First-principles data

AgNiCo8 [P3m1] | SevenNet-0 (machine-learned potential) | K0: 191 GPa
NiPd2CuFe4 [P4/mmm] | MACE-MPA-0 (machine-learned potential) | K0: 153 GPa
HgGe2O5 [P-1] | MACE-MPA-0+D3(BJ) (machine-learned potential) | K0: 112 GPa
Co2CaAsP [I4mm] | MACE-MPA-0 (machine-learned potential) (remark: doubtful: it relaxed to a cell whose proportions differ from the given one's by over 8%) | K0: 60 GPa
Al3CuNi2 [P3m1] | MACE-MPA-0 (machine-learned potential) | K0: 121 GPa
ScAlNa2Te4 [P2/m] | GGA-PBEsol | K0: 36 GPa
InAlPBi [P3m1] | GGA-PBEsol | K0: 52 GPa
Ni2Co3Fe3 [P4mm] | MACE-MPA-0 (machine-learned potential) | K0: 193 GPa
zirconium diselenide [R-3m] | rev-vdW-DF2 | K0: 31 GPa
AlIrO4 [Pmmm], Pmmm site ordering, fraction of unlike pairs = 50% | MACE-MPA-0 (machine-learned potential) | K0: 186 GPa
AuSb3O6 [P2/m], in the AuBi3O6 lattice | SevenNet-l3i5+D3(BJ) (machine-learned potential) | K0: 59 GPa
Rb3PoF [Pm-3m] | GGA-PBEsol | K0: 19 GPa
Hf4Se5S3 [Pm] | r2SCAN+D3(BJ) | K0: 35 GPa
C16H22O8 [P-1] | MACE-MPA-0+D3(BJ) (machine-learned potential) | K0: 14 GPa
CuCoRu2Ti4 [Amm2] | PET-OMat-S (machine-learned potential) | K0: 168 GPa
Au2ScO4 [I41/a] | SevenNet-l3i5 (machine-learned potential) | K0: 153 GPa
Ru8Co [I4/mmm] | GGA-PBEsol | K0: 334 GPa
Ti2ScAs [Cmcm] | GGA-PBEsol | K0: 114 GPa
VNbIr2O8 [Pmmm] | PET-OMat-S (machine-learned potential) | K0: 227 GPa
GaInCu2Pt4 [P4/mmm] | PET-MAD-S 1.6 (machine-learned potential) | K0: 172 GPa
Ag5CoSn2 [R3m] | PET-OMat-S (machine-learned potential) | K0: 79 GPa
selenium dioxide [P42/mnm] | r2SCAN+D3(BJ) | K0: 178 GPa
NiMoNb2 [Fm-3m], in the Nb2MoRu lattice | r2SCAN meta-GGA (remark: doubtful: the cells may be in different spin or electronic states, so their differences needn't come from the stated change) | K0: 167 GPa
PdFe5B2 [Immm] | MACE-MPA-0 (machine-learned potential) | K0: 166 GPa
Cu4PdCa5 [P4/mmm] | GGA-PBEsol | K0: 45 GPa
Ni2PtSc3 [P4/mmm] | MACE-MPA-0 (machine-learned potential) | K0: 115 GPa
HgPbBaO2Cl2 [Cm] | MACE-MPA-0 (machine-learned potential) | K0: 29 GPa
FeLiNa2H6 [P-3m1] | MACE-MPA-0 (machine-learned potential) | K0: 29 GPa
Sn4CuAgNi2 [P-3m1] | GGA-PBEsol | K0: 104 GPa
GaFe5 [Cmmm] | MACE-MPA-0 (machine-learned potential) | K0: 174 GPa
magnesium oxide | optPBE-vdW | K0: 155 GPa [experiment: bulk modulus 160 GPa (NaCl-type cubic, powder, 300 K, synchrotron XRD in diamond-anvil cell)]
Pt3Zr [I4/mmm] | SevenNet-0 (machine-learned potential) | K0: 208 GPa